Computed values

| Compound | Space group | System | Functional | Remark | Result | measured |
|---|---|---|---|---|---|---|
| Li3NbO4 | I-43m | Si substituting for Li, 1 in 12 | HSE06 | - | computed widest gap in the density of states around E_F 3.053 eV; computed HOMO-LUMO gap 1.170 eV; M_tot per cell 1 Bohr magnetons; maximum site-projected spin moment 0.456 Bohr magnetons | - |
| monoclinic Al4GaIn2P7 | Cm | silicon incorporated on the aluminum sublattice (SiAl) (site 4 of 4), 1 of 8 replaced | r2SCAN+rVV10 | - | computed widest gap in the density of states around E_F 1.629 eV; computed HOMO-LUMO gap 0.000 eV | - |
| rhombohedral TaLa2NaO6 | R3 | - | r2SCAN+SOC | - | computed widest gap in the density of states around E_F 4.640 eV; computed HOMO-LUMO gap 4.640 eV | - |
| monoclinic RbGeFBr2 | P21/m | gallium incorporated on the germanium sublattice (GaGe), 1 of 6 replaced | r2SCAN | doubtful | computed widest gap in the density of states around E_F 1.579 eV | - |
| stannite CuZn2InS4 | I-42m | Cd substituting for Zn, 25% Cd | PBEsol | - | computed widest gap in the density of states around E_F 0.639 eV; computed HOMO-LUMO gap 0.639 eV | - |
| zincblende ZnS | F-43m | cobalt incorporated on the zinc sublattice (CoZn), Co doping level: 25% | MGGAC | - | computed widest gap in the density of states around E_F 1.790 eV; computed HOMO-LUMO gap 1.790 eV | undoped ZnS (zinc-blende, F-43m): band gap 3.67 eV (298 K, direct, optical absorption) |
| tetragonal ordered CdSe0.8Te0.2 | I-4 | neutral cadmium vacancy (VCd) (next to 4 Se), 30-atom host supercell | r2SCAN | - | computed widest gap in the density of states around E_F 1.221 eV; computed HOMO-LUMO gap 0.000 eV | CdSe0.8Te0.2 (alloy, P63mc): band gap 1.56 eV (film, optical absorption) |
| rhombohedral Ti2MgCaO6 | R3 | silver incorporated on the magnesium sublattice (AgMg), 1 of 4 replaced | HSE06 | - | computed widest gap in the density of states around E_F 2.917 eV; computed HOMO-LUMO gap 1.175 eV; M_tot per cell 1 Bohr magnetons; maximum site-projected spin moment 0.516 Bohr magnetons | - |
| rhombohedral ordered ZnS0.5Te0.5 | R3m | - | PBEsol | - | computed widest gap in the density of states around E_F 0.263 eV; computed HOMO-LUMO gap 0.263 eV | ZnS0.5Te0.5 (alloy): band gap 2.36 eV |
| trigonal ordered Hf0.8Zr0.2S2 | P-3m1 | neutral sulfur vacancy (VS) (site 2 of 5), 60-atom host supercell | r2SCAN | doubtful: the moment doesn't fit the electron count, so bands are partly filled on this k-mesh | computed widest gap in the density of states around E_F 0.406 eV; computed HOMO-LUMO gap 0.000 eV | - |
| monoclinic AsSe2 | C2/m | - | DD-RSH-CAM | - | computed widest gap in the density of states around E_F 0.858 eV; computed HOMO-LUMO gap 0.858 eV | - |
| CaZrGeO5 | P-1 | Lu substituting for Zr (site 2 of 2), 1 in 4 | HSE06 | - | computed widest gap in the density of states around E_F 4.440 eV; computed HOMO-LUMO gap 0.222 eV; M_tot per cell 1 Bohr magnetons; maximum site-projected spin moment 0.421 Bohr magnetons | - |
| tetragonal ordered CdSe0.6Te0.4 | I-4m2 | neutral cadmium vacancy (VCd) (site 1 of 3), 30-atom host supercell | r2SCAN | - | computed widest gap in the density of states around E_F 1.116 eV; computed HOMO-LUMO gap 1.116 eV | CdSe0.6Te0.4 (hexagonal, P63mc): band gap 1.55 eV (film, optical absorption) |
| thortveitite (Sc2Si2O7) | C2/m | potassium incorporated on the scandium sublattice (KSc), 1 of 6 replaced | LDA+U | - | computed widest gap in the density of states around E_F 4.248 eV; computed HOMO-LUMO gap 0.035 eV | - |
| Y2VPO8 | I-4m2 | S substituting for O (next to 1 P), 1 in 24 | HSE06 | - | computed widest gap in the density of states around E_F 3.785 eV; computed HOMO-LUMO gap 3.785 eV | - |
| rhombohedral AgNO3 | R-3c | - | HSE06 | - | computed widest gap in the density of states around E_F 3.647 eV; computed HOMO-LUMO gap 3.647 eV | - |
| monoclinic Ga2InPAs2 | Cm | - | PBEsol | - | computed widest gap in the density of states around E_F 0.339 eV; computed HOMO-LUMO gap 0.339 eV | - |
| triclinic ordered In0.2Ga0.2Al0.6P | P1 | neutral aluminum vacancy (VAl) (site 2 of 3), 40-atom host supercell | HSE06 | - | computed widest gap in the density of states around E_F 1.094 eV; computed HOMO-LUMO gap 0.669 eV; M_tot per cell 3 Bohr magnetons; maximum site-projected spin moment 0.315 Bohr magnetons | - |
| tetragonal TaSrNO2 | P4mm | phosphorus incorporated on the nitrogen sublattice (PN), 1 of 6 replaced | HSE06 | - | computed widest gap in the density of states around E_F 2.455 eV; computed HOMO-LUMO gap 2.455 eV | undoped TaSrNO2 (tetragonal perovskite, I4/mcm): band gap 2.1 eV (powder, diffuse reflectance) |
| triclinic CuN3C3H4Cl | P-1 | neutral copper interstitial (Cu_i), 24-atom host supercell | r2SCAN0 | doubtful | computed widest gap in the density of states around E_F 2.296 eV | - |
| orthorhombic Pb3SrTe4 | Cmmm | lanthanum incorporated on the strontium sublattice (LaSr), 1 of 4 replaced | HSE06 | - | computed widest gap in the density of states around E_F 1.469 eV; computed HOMO-LUMO gap 0.000 eV | - |
| tetragonal TiSiC2 | P-4m2 | boron incorporated on the carbon sublattice (BC), 1 of 16 replaced | HSE06 | - | computed widest gap in the density of states around E_F 1.460 eV; computed HOMO-LUMO gap 1.460 eV; M_tot per cell 1 Bohr magnetons; maximum site-projected spin moment 0.316 Bohr magnetons | - |
| trigonal HgTe | P3221 | calcium incorporated on the mercury sublattice (CaHg), 1 of 12 replaced | PBEsol | - | computed widest gap in the density of states around E_F 0.255 eV; computed HOMO-LUMO gap 0.255 eV | undoped HgTe (F-43m): band gap 0 eV (a semimetal, at an unstated temperature) |
| corundum-type Ga2O3 | - | - | MS1 | - | computed widest gap in the density of states around E_F 3.223 eV; computed HOMO-LUMO gap 3.223 eV | band gap 5.1 eV (α, corundum) |